DFT results

crystal & symmetry & case & observed & functional & remark & result \\
\hline
cubic LiMn$_2$S$_4$ & Fd$\bar{3}$m, #227 & - & - & DFT-r2SCAN & the magnetic order is undecided & total magnetic moment per atom 0.00 μB/atom \\
triclinic CrF$_{10}$Mn$_3$ & P$\bar{1}$, #2 & - & - & DFT-PBE & - & E$_f$ -2.46 eV atom⁻¹ \\
monoclinic LuNaO$_2$ & C2/c, #15 & - & - & G0W0 with spin-orbit coupling & - & calculated VBM–CBM gap 6.27 eV \\
tetragonal CdTe$_3$Tl$_4$ & I4/mcm, #140 & - & - & r²SCAN+rVV10 & - & total magnetic moment per atom 0.00 μB/atom \\
monoclinic O$_4$PaY & C2/m, #12 & - & - & DFT-r2SCAN & - & E$_f$ -4.02 eV atom⁻¹ \\
trigonal Cl$_2$Sn & P31m, #157 & - & - & optB86b-vdW & - & total magnetic moment per atom 0.00 μB/atom \\
orthorhombic BrMg$_8$RbSe$_8$ & Amm2, #38 & - & - & r²SCANh & - & atomic volume 27.5 Å3/atom \\
tetragonal Ba$_3$CdHf$_4$O$_{12}$ & I4/mmm, #139 & - & - & DFT-HSE06 & - & E$_f$ -3.19 eV atom⁻¹ \\
tetragonal Rh$_4$Si$_7$Zr$_4$ & I4/mmm, #139 & - & - & DFT-r2SCAN & - & ρ$_{calc}$ 6.97 g cm⁻³; ΔE vs. competing phases 9 meV atom⁻¹; E$_{coh}$ per atom 6.11 eV atom⁻¹; DOS at the Fermi level 0.41 per eV per atom \\
monoclinic GeH$_3$K & P2$_1$/m, #11 & - & - & DFT-HSE06 & - & calculated minimum vertical gap between the valence and conduction bands 3.25 eV \\
RhVO4 & Cm & - & - & DFT-HSE06 & - & calculated minimum vertical gap between the valence and conduction bands 1.27 eV \\
Sc6ReO12 & R-3 & - & - & DFT-r2SCAN & - & ρ$_{calc}$ 5.01 g cm⁻³; ΔE vs. competing phases 14 meV atom⁻¹; E$_{coh}$ per atom 6.87 eV atom⁻¹ \\
tetragonal F$_5$InNi$_2$O & I4$_1$md, #109 & - & - & r²SCAN+U & - & ρ$_{calc}$ 5.26 g cm⁻³; ΔE vs. competing phases 77 meV atom⁻¹ \\
Cs2NbSF5 & I4mm & - & - & r²SCANh & - & E$_f$ -2.98 eV atom⁻¹ \\
cubic Laves phase Ir$_2$Sc & - & - & band gap = 0 eV (a metal, no gap) & DFT-PBE & - & calculated VBM–CBM gap 0.00 eV \\
cubic AgLaMgZn & F$\bar{4}$3m, #216 & - & - & DFT-r2SCAN & - & total magnetic moment per atom 0.00 μB/atom \\
monoclinic AlFNaO$_4$P & C2/c, #15 & - & - & a fit to the RPA's screening (on r²SCAN's bands) & - & range-separation parameter 1.47 Å⁻¹ \\
monoclinic Li$_3$Ni$_4$O$_8$ & C2/m, #12 & - & - & r²SCAN+U & the magnetic order is undecided & largest atomic magnetic moment 0.98 Bohr magnetons; energy advantage of parallel spin alignment over the best alternative arrangement -6 meV per magnetic atom \\
monoclinic O$_6$Th$_2$Zr & Cm, #8 & - & - & DFT-HSE06 & - & atomic volume 13.4 Å3/atom \\
tetragonal F$_2$RaSSr & P4/nmm, #129 & - & - & r²SCAN+rVV10 & - & ρ$_{calc}$ 5.61 g cm⁻³; ΔE vs. competing phases 44 meV atom⁻¹; E$_{coh}$ per atom 5.13 eV atom⁻¹ \\
BaGeH3 & C2 & - & - & DFT-HSE06 & - & total magnetic moment per atom 0.00 μB/atom \\
tetragonal AuCuS & I4/mmm, #139 & non-spin-polarized & - & DFT-HSE06 & - & calculated minimum vertical gap between the valence and conduction bands 0.58 eV; ρ$_{calc}$ 7.59 g cm⁻³ \\
tetragonal CuInSe$_4$Sn & I$\bar{4}$, #82 & - & - & HSEsol & - & atomic volume 25.7 Å3/atom \\
orthorhombic Ag$_2$F$_4$Mg & Pbam, #55 & - & - & DFT-PBE & - & E$_f$ -2.04 eV atom⁻¹ \\